Calculated properties

Cs2PdBr4 (space group P4/mmm)
functional: HSE06@PBE
remark: doubtful
computed max. energy gap near EF: 2.876 eV

ZnN2H4Se (space group P21)
functional: PBE0
computed max. energy gap near EF: 4.384 eV
computed ε(lowest unoccupied) − ε(highest occupied): 4.384 eV

BZO (space group I4/mcm)
functional: r²SCAN
computed max. energy gap near EF: 3.764 eV
computed ε(lowest unoccupied) − ε(highest occupied): 3.764 eV
lab value: BaZrO3 (perovskite, Pm-3m): band gap = 5.0 eV (powder, optical spectroscopy)

PbGe2SiO8 (space group C2), N_O defect (site 4 of 4), 6.25% N doping
functional: HSE06@PBE
remark: doubtful
computed max. energy gap near EF: 2.852 eV

hexagonal perovskite rubidium nickel chloride
functional: HSE
computed max. energy gap near EF: 3.995 eV
computed ε(lowest unoccupied) − ε(highest occupied): 3.995 eV
max. atomic spin moment ms: 1.626 μB
lab value: ordered moment = 1.3 μB (for Ni, extrapolated to 0 K, neutron diffraction)

ordered Hf0.5Zr0.5O2 (space group I41/a), Zr_Hf^{×} defect, 24-atom host supercell
functional: GGA-PBEsol
computed max. energy gap near EF: 4.186 eV
computed ε(lowest unoccupied) − ε(highest occupied): 4.186 eV

calcium fluoride (space group Fm-3m)
functional: vdW-DF-cx
computed max. energy gap near EF: 7.536 eV
computed ε(lowest unoccupied) − ε(highest occupied): 7.536 eV
lab value: band gap = 12.2 eV (fluorite, low temperature)

CsBC7 (space group Amm2), Vac_Cs^{×} defect, 36-atom host supercell
functional: GGA-PBE
computed max. energy gap near EF: 0.483 eV
computed ε(lowest unoccupied) − ε(highest occupied): 0.000 eV

ordered AlSe0.5S0.5, 2D sheet
functional: PBE+D3(BJ)
computed max. energy gap near EF: 2.032 eV
computed ε(lowest unoccupied) − ε(highest occupied): 2.032 eV

ordered InTe0.25Se0.5S0.25 (space group P3m1), S_Te^{×} defect, 32-atom host supercell
functional: HSE06@PBE
computed max. energy gap near EF: 0.873 eV
computed ε(lowest unoccupied) − ε(highest occupied): 0.873 eV

GaBP2 (space group R3m), Si_B defect, 14.3% silicon-substituted, +1% equibiaxial strain in (0001) ∥ cubic {111}
functional: PW91
remark: doubtful: the k-points may have missed a band edge, or a crossing of bands
computed max. energy gap near EF: 0.575 eV

smithsonite (ZnCO3) (space group R-3c)
functional: PBE+D3(BJ)
computed max. energy gap near EF: 3.593 eV
computed ε(lowest unoccupied) − ε(highest occupied): 3.593 eV

Zn2SSe (space group P3m1), neutral Se-on-S antisite (site 2 of 3), 48-atom cell
functional: HSEsol
computed max. energy gap near EF: 2.594 eV
computed ε(lowest unoccupied) − ε(highest occupied): 2.594 eV

Mg2Cd2ZnHgTe6 (space group C2)
functional: r²SCAN
computed max. energy gap near EF: 1.363 eV
computed ε(lowest unoccupied) − ε(highest occupied): 1.363 eV

InAl2Sb3 (space group P3m1)
functional: GGA-PBEsol
computed max. energy gap near EF: 0.472 eV
computed ε(lowest unoccupied) − ε(highest occupied): 0.472 eV

cinnabar CdTe (space group P3121), Mn substituting for Cd, 8.33% Mn
functional: PBE0
computed max. energy gap near EF: 1.624 eV
computed ε(lowest unoccupied) − ε(highest occupied): 1.624 eV
M_tot per cell: 5 μB
max. atomic spin moment ms: 4.462 μB
lab value: undoped CdTe (cubic, F-43m): band gap = 1.45 eV